1. Zr4C3N (R-3m), (01-18) surface, slab: large: learned potential, on a structure that it relaxed and DFT didn't oxygen adsorption energy predicted by a machine-learning interatomic potential on a structure optimised by the potential rather than by DFT -0.15 eV
2. Ca<sub>2</sub>GdO<sub>3</sub> (#164), H interstitial: r2SCAN binding energy E<sub>b</sub> of one inserted H atom 0.07 eV, effective volume of one added hydrogen atom 5.9 Å3, difference in total cell magnetic moment (with minus without one interstitial H atom) 0.24 μB
3. Lu<sub>2</sub>Co<sub>2</sub>Al (#71): r2SCAN shear modulus G 40 GPa, modulus of elasticity in tension 105 GPa
4. Fe5Ni6Ge (Immm): r2SCAN ΔH<sub>f</sub> -0.12 eV per atom
5. Mo<sub>4</sub>N<sub>3</sub>(110) (#44): r2SCAN electron work function 4.55 eV
6. RbBrF<sub>4</sub> (#140): r2SCAN+U net magnetic moment μ 0.00 μB per atom
7. GaTaO<sub>4</sub> (#30): r2SCAN atomic volume 10.7 A^3/atom
8. δ-Al(OH)<sub>3</sub>: derived from HSE06, and from the study of self-trapping (r2SCAN, with the carrier's self-interaction removed) calculated E<sub>g</sub> − STH level depth 4.09 eV
9. Sc<sub>30</sub>Ti<sub>6</sub>N<sub>36</sub>H (#1), ISPIN = 1: r2SCAN atomic volume 10.9 A^3/atom
10. YGaTeO<sub>6</sub> (#163): r2SCAN incompressibility 161 GPa
11. Dy<sub>3</sub>Se<sub>2</sub>(01-15) (#166): r2SCAN (remark: on (01−15), next to Dy) r2SCAN dissociative adsorption energy of H<sub>2</sub> (adjacent fragments) -2.15 eV
12. Zr<sub>2</sub>NbSi<sub>2</sub>(001) (#127), slab: large: the study of adsorption in BEEF-vdW (on RPBE's structures) standard deviation of the hydrogen adsorption energy over the BEEF-vdW ensemble 0.10 eV
13. La<sub>2</sub>IrGe (#11): r2SCAN net magnetic moment μ 0.00 μB per atom
14. Mg8Hg8Si16SbAs31 (P1): r2SCANh atomic volume 23.7 A^3/atom
15. Nb<sub>5</sub>Sb<sub>4</sub>(110) (#87): r2SCAN E<sub>ad</sub> (intact H<sub>2</sub>O, r2SCAN) -0.72 eV
16. Sc2Co3Si (P63/mmc): r2SCAN shear modulus G 65 GPa, modulus of elasticity in tension 169 GPa
17. Pd2TlTe (P-6m2): r2SCAN+rVV10 net magnetic moment μ 0.00 μB per atom
18. CaHg<sub>3</sub>Te<sub>4</sub> (#215): HSE06 calculated band gap 0.82 eV
19. marcasite-type MnSb<sub>2</sub>: r2SCAN net magnetic moment μ 0.00 μB per atom
20. SiSeS (#14): r2SCAN+rVV10 ρ 3.08 g/cm³, energy relative to competing phases 6 meV/atom, cohesive energy 4.14 eV per atom; vs measured: SiSeS (phase not stated): density 2.63 g/cm³ (orthorhombic, shock-synthesised)
21. Lu<sub>12</sub>Sb<sub>3</sub>PO<sub>28</sub> (#12): r2SCANh calculated band gap 4.57 eV
22. CaNbO<sub>4</sub>(110) (#2): r2SCAN+rVV10 semilocal EA 2.97 eV, ionisation energy I at the semilocal level 6.47 eV
23. MoRe<sub>2</sub>Se<sub>4</sub> (#1): HSE06 calculated band gap 1.65 eV
24. Sr8CdMn3Ge8O4S24 (I-4): r2SCAN (remark: the magnetic order is undecided) net magnetic moment μ 0.10 μB per atom
25. CsTeF<sub>5</sub>(010) (#57): r2SCAN+rVV10 surface energy 0.17 J m⁻²
26. AgCdAlS3 (Cm): r2SCAN+rVV10 ρ 4.26 g/cm³, energy relative to competing phases 33 meV/atom, cohesive energy 3.74 eV per atom
27. K<sub>2</sub>Se<sub>2</sub>O<sub>7</sub> (#15): r2SCAN ΔH<sub>f</sub> -1.21 eV per atom
28. TlSbTe2 (R-3m), neutral Te vacancy, Te-rich: r2SCAN+rVV10 E<sub>f</sub> 1.65 eV
29. Cu<sub>8</sub>As(001) (#63): r2SCAN electron work function 4.75 eV
30. TbFeSi (P4/nmm): r2SCAN atomic volume 18.2 A^3/atom
31. In<sub>3</sub>Te<sub>4</sub> (#166): r2SCAN+rVV10 ΔH<sub>f</sub> -0.35 eV per atom
32. RbGeI3 (Pm-3m): r2SCAN+rVV10 atomic volume 40.0 A^3/atom; vs measured: volume 43.07 Å³/atom (diffraction)